CrFeNi$_{2}$ [I-4m2] / r2SCAN / V/N 11.4 Å^3/atom
Ca$_{2}$Ni$_{3}$PdSn$_{4}$ [P-4m2] / r2SCAN / V/N 20.3 Å^3/atom
In$_{2}$SnBr$_{2}$Cl$_{2}$ [C2/m] / r²SCAN+rVV10 / V/N 31.7 Å^3/atom
WRu$_{3}$Si$_{2}$ [P4/mmm] / r2SCAN / V/N 13.1 Å^3/atom
Ba$_{3}$P$_{3}$O$_{10}$Br [P2$_{1}$2$_{1}$2$_{1}$] / r2SCAN / V/N 16.9 Å^3/atom [expt.: volume 16.78 Å³/atom (293 K, diffraction)]
Ag$_{7}$S$_{5}$ [C2/m] / r2SCAN / V/N 19.4 Å^3/atom
SrNiPdSi2 [I-4m2] / r2SCAN / V/N 17.6 Å^3/atom
CaMgIn$_{2}$Cl$_{6}$ [R-3] / r²SCAN+rVV10 / V/N 26.4 Å^3/atom
apatite-type Ba$_{5}$Mn$_{3}$O$_{12}$Cl / r²SCAN+U / V/N 17.6 Å^3/atom
FrMnAlF6 [Imma] / r²SCAN+U / V/N 15.4 Å^3/atom
Ag2AlTeSe4 [P1] / r²SCAN+rVV10 / V/N 25.7 Å^3/atom
TlRhNpS3 [P21/m] / r²SCAN+rVV10 / V/N 24.8 Å^3/atom
AgMnOS [P4/nmm] / r2SCAN / V/N 16.2 Å^3/atom
Ni$_{2}$Pd$_{6}$Cu [Fmmm] / r2SCAN / V/N 13.8 Å^3/atom
tetragonal Cs2IrI2Cl4 [I4/mmm] / r²SCAN+rVV10 / V/N 31.7 Å^3/atom
Ba$_{2}$Pt$_{3}$SbO$_{12}$ [R-3m] / r2SCAN / V/N 14.0 Å^3/atom
Y$_{3}$IrAu$_{2}$ [P4/mmm] / r2SCAN / V/N 22.0 Å^3/atom
Li$_{2}$CeAs$_{2}$ [P-3m1] / r2SCAN / V/N 21.5 Å^3/atom
CuAl [Pnma] / r2SCAN / V/N 13.3 Å^3/atom [expt.: CuAl (C2/m): volume 14.03 Å³/atom (diffraction)]
InZr$_{4}$N$_{2}$S [P-6m2] / r2SCAN / V/N 16.2 Å^3/atom
RbKCd3O4 [Cm] / r2SCAN / V/N 18.6 Å^3/atom
La8RhZn2 [C2/m] / r2SCAN / V/N 30.4 Å^3/atom
TlSmGeS$_{4}$ [P2$_{1}$/m] / r²SCAN+rVV10 / V/N 25.0 Å^3/atom
Ba$_{8}$GeN$_{2}$ [C2/m] / r²SCAN+rVV10 / V/N 52.5 Å^3/atom